DFT results

Formula & Symmetry & Case & Functional & Remark & Result & experimental value \\
\hline
Cs$_{2}$CaI$_{3}$Cl & Immm & - & DFT-PBEsol & - & average high-frequency dielectric constant 3.170; orientationally averaged refractive index in the long-wavelength limit 1.780 & - \\
famatinite Cu3SbS4 & I-42m & - & AM05 & without LO-TO splitting & highest phonon wavenumber at q = 0 (without LO–TO splitting) 308 cm^-1 & Cu3SbS4 (I-42m): highest zone-centre phonon 344 cm⁻¹ (film, Raman) \\
NiPbO$_{3}$ & R-3 & - & hybrid DFT (HSE06) & doubtful: it relaxed to a cell whose proportions differ from the given one's by over 8% & lowest optical-branch frequency at the BZ center (negative for an imaginary mode) 85.91 cm^-1 & - \\
AlB$_{3}$N$_{4}$ & P-4m2 & at 12 gigapascals & BLYP & - & volume per atom 6.9 Å3/atom & - \\
Fe$_{4}$Co$_{5}$ & I4/mmm & lattice fixed to that of Fe$_{4}$Pd$_{5}$ & hybrid DFT (HSE06) & doubtful: it relaxed to a cell whose proportions differ from the given one's by over 8% & magnetization M 2.52 Bohr magnetons per atom & - \\
Cu$_{2}$SbAsS$_{8}$ & C2 & lattice fixed to that of Cu$_{2}$SbPS$_{8}$ & DFT (LDA) & - & calculated electronic band gap 0.34 eV & - \\
BaSrCu2P2 & P-3m1 & - & DFT (r2SCAN) & without LO-TO splitting & highest phonon wavenumber at q = 0 (without LO–TO splitting) 244 cm^-1 & - \\
Sr$_{2}$PdCuN & P4/mmm & - & DFT-PBEsol & - & elastic stiffness constant C$_{33}$ 198.3 GPa; elastic stiffness constant C$_{44}$ 25.89 GPa; Drude ħω_p (rms average over x, y and z) 2.092 eV; ab-plane unscreened plasma frequency 1.750 eV; c-axis unscreened plasma energy 2.647 eV; (ρλ)_avg over directions 41.47 10⁻¹⁶ Ω m² & - \\
LaCuSn$_{3}$ & I4mm & - & DFT (r2SCAN) & - & volume per atom 25.2 Å3/atom & - \\
CaNi$_{2}$InZn$_{2}$ & P-3m1 & - & HSE03 & - & bulk modulus K 65 GPa & - \\
FeIr7 & Fm-3m & at 15 GPa & PBEsol+DMFT & not the ground state & max. long-lived d moment (PM state) 1.125 μB; largest instantaneous d-shell moment m$_{inst}$ 2.143 μB; m*/m$_{band}$ 1.339 & - \\
GaAl$_{2}$As$_{3}$ & C222$_{1}$ & - & DFT (r2SCAN) & - & mass per unit volume 4.223 g/cm^3; average nearest-neighbor distance ⟨d$_{NN}$⟩ 2.456 Å; unit-cell parameter a 5.672 Å; unit cell dimension b 17.02 Å; c 5.676 Å; average of the 4 shortest interatomic distances from the As site 2.457 Å & - \\